{"formula": "Na2CdF6", "sg": "Fm-3m", "xc": "DFT-r2SCAN", "formation energy per atom [eV/atom]": -1.90}
{"formula": "Ni3In2Sn", "sg": "P6/mmm", "xc": "DFT-PBEsol", "ab-plane ρ × λ [10⁻¹⁶ Ω m²]": 16.81, "ρλ along the c-axis [10⁻¹⁶ Ω m²]": 7.152, "Poisson's ratio (Voigt–Reuss–Hill average)": 0.306, "isotropic aggregate VP [km/s]": 4.781, "polycrystalline shear wave velocity [km/s]": 2.527, "Debye temperature ΘD from the average sound velocity [K]": 328.9}
{"formula": "PbTe", "sg": "P63/mmc", "case": "+1.6% [11-20] uniaxial strain, lateral dimensions fixed", "xc": "GFN1-xTB (tight binding)", "ΔE vs. the undeformed cell [meV/atom]": 2.444, "uniaxial stress σ (positive in tension) [GPa]": 1.675}
{"formula": "Hf2ZrMoC4", "sg": "Pmmm", "case": "in the Ti2ZrMoC4 lattice", "xc": "PBEsol+DMFT", "largest persistent d-electron local moment in the paramagnet [μ_B]": 0.113, "maximum equal-time d-shell moment [μ_B]": 1.720, "quasiparticle mass enhancement": 1.037}
{"formula": "TiSnO4", "sg": "Cmmm", "xc": "DFT-r2SCAN", "density ρ [g/cm³]": 5.643, "average nearest-neighbor distance ⟨dNN⟩ [Å]": 1.984, "lattice parameter a [Å]": 6.627, "lattice constant b [Å]": 6.651, "lattice parameter c [Å]": 3.079, "avg. NN distance at the Ti site (6 neighbors) [Å]": 1.975}
{"formula": "LaRuSi", "sg": "P4/nmm", "xc": "PET-OMat-S (machine-learned potential)", "mean atomic volume [Å³/atom]": 21.7, "lab value": "volume = 20.92 Å³/atom (diffraction)"}
{"formula": "HfTa2C3", "sg": "P-3m1", "xc": "LAK", "remark": "doubtful: it includes the strain energy of another functional's geometry", "formation energy per atom [eV/atom]": -0.65}
{"formula": "Ag3PS4", "sg": "P-43m", "case": "(111)-plane biaxial strain: +0.5%", "xc": "DFT-HSE06", "computed direct band gap [eV]": 1.966, "ΔE vs. the undeformed cell [meV/atom]": 0.229, "mean in-plane normal stress in the tension-positive convention [GPa]": 0.329, "lab value": "unstrained Ag3PS4 (Pmn21): band gap = 2.43 eV (powder, diffuse reflectance)"}
{"formula": "Mg2Cd3S5", "sg": "R3m", "case": "at 0.5 GPa", "xc": "DFT-PBEsol", "mean atomic volume [Å³/atom]": 23.6}
{"formula": "HfZr4Zn", "sg": "P4/mmm", "xc": "WC", "mean density of states in a window of roughly ±0.2 eV centred on EF [states/eV per atom]": 1.321}
{"formula": "3C-Ag", "case": "+0.8% [111] uniaxial strain", "xc": "DFT-r2SCAN", "phonon-induced electrical resistivity parallel to the basal plane at room temperature [uOhm cm]": 1.792, "phonon resistivity ρph parallel to c at room temperature [uOhm cm]": 1.833, "λep": 0.143, "conduction-electron mean free path at room temperature [nm]": 48.73, "lab value": "unstrained Ag (Fm-3m): resistivity = 1.62 μΩ cm (300 K, conductivity), electron–phonon coupling constant = 0.1 (empirical, from tunnelling, Tc and specific heat); unstrained Ag (fcc, Fm-3m): resistivity = 1.6 μΩ cm (293 K)"}
{"formula": "Sc4InYN6", "sg": "C2/m", "xc": "DFT-PBEsol", "frequency of the lowest Γ-point optical mode (negative values denote imaginary frequencies) [cm⁻¹]": 133.0, "mean electronic dielectric constant ε∞": 10.01, "mean phonon thermal conductivity κph at a temperature of 300 K [W/mK]": 9.478, "isotropic average of the lattice thermal conductivity tensor at room temperature in the absence of isotopic disorder [W/mK]": 9.483, "long-wavelength index of refraction (isotropic average)": 3.164}
{"formula": "Cs2LiInI4", "sg": "P2/m", "xc": "DFT-r2SCAN", "average electron effective mass [m_0]": 0.57}
{"formula": "ScZrSn", "sg": "I4mm", "xc": "DFT-PBEsol", "remark": "doubtful: the cell is unstable against strain in DFT", "elastic stiffness coefficient c11 [GPa]": 88.81, "elastic stiffness coefficient c12 [GPa]": 118.5, "elastic stiffness coefficient c13 [GPa]": 74.33, "elastic stiffness coefficient c33 [GPa]": 111.1, "elastic stiffness coefficient c44 [GPa]": 58.16}
{"formula": "SnCGe2", "sg": "P-4m2", "xc": "DFT (LDA)", "remark": "doubtful", "mean density of states in a window of roughly ±0.2 eV centred on EF [states/eV per atom]": 0.370}
{"formula": "InGaS3", "sg": "Cmc21", "case": "(010)-plane biaxial strain: +1.5%", "xc": "rVV10", "ΔE vs. the undeformed cell [meV/atom]": 3.726, "mean in-plane normal stress in the tension-positive convention [GPa]": 1.696}